Benchmark for PdSe2O5 (C2/c)

Volume: calculated: rev-vdW-DF2 14.47 Å³/atom; rVV10 14.8 Å³/atom; r2SCAN+rVV10 14.34 Å³/atom; LDA 12.94 Å³/atom; HSE06+D3 14.32 Å³/atom | experiment: 14.49 Å³/atom (193 K, diffraction)